First-principles data

BiSY [P4/nmm] | GGA-PBEsol | V/N 24.7 Å^3/atom
AgAu₃Cu₃In [P6̄m2] | MACE-MPA-0 (machine-learned potential) | V/N 16.5 Å^3/atom
Al₅Ni₄ [P1̄] | r²SCAN | V/N 12.3 Å^3/atom
CoPd₅ [R32], -1% biaxial strain in the (0001) plane | GGA-PBEsol | V/N 14.0 Å^3/atom
MgPd₂Zr [Cmmm], +3% biaxial strain in the (100) plane | GGA-PBEsol | V/N 17.3 Å^3/atom
AsCuSe₄ [C2/c] | r²SCAN | V/N 26.2 Å^3/atom
NNi₈ [Fm3̄m] | MACE-MPA-0 (machine-learned potential) | V/N 10.4 Å^3/atom
Nb₅Te₄ [I4/m], -0.5% biaxial strain in the (001) plane | r²SCAN | V/N 22.0 Å^3/atom; vs experiment: unstrained Nb5Te4 (I4/m): volume 21.63 Å³/atom (diffraction)
CPbY₂ [P6₃/mmc] | r²SCAN | V/N 23.0 Å^3/atom
Cd₇HgSe₇Te [P3m1] | Stillinger-Weber (force field) | V/N 28.5 Å^3/atom
Mg₂O₆SrU [R3̄] | MACE-MPA-0 (machine-learned potential) | V/N 14.3 Å^3/atom
Y4CuAuZn2 [Pmm2] | MACE-MPA-0 (machine-learned potential) | V/N 22.7 Å^3/atom
KOsOBr4 [C2/m] | vdW-DF-cx | V/N 24.7 Å^3/atom
Nb6MoNi5 [Immm] | r²SCAN | V/N 14.8 Å^3/atom
Al₆TaV [Cmmm] | PET-OMat-S (machine-learned potential) | V/N 15.4 Å^3/atom
orthorhombic barium indate, -2% uniaxial strain along [010] | r²SCAN | V/N 17.0 Å^3/atom; vs experiment: unstrained Ba2In2O5 (Ima2): volume 16.97 Å³/atom (diffraction)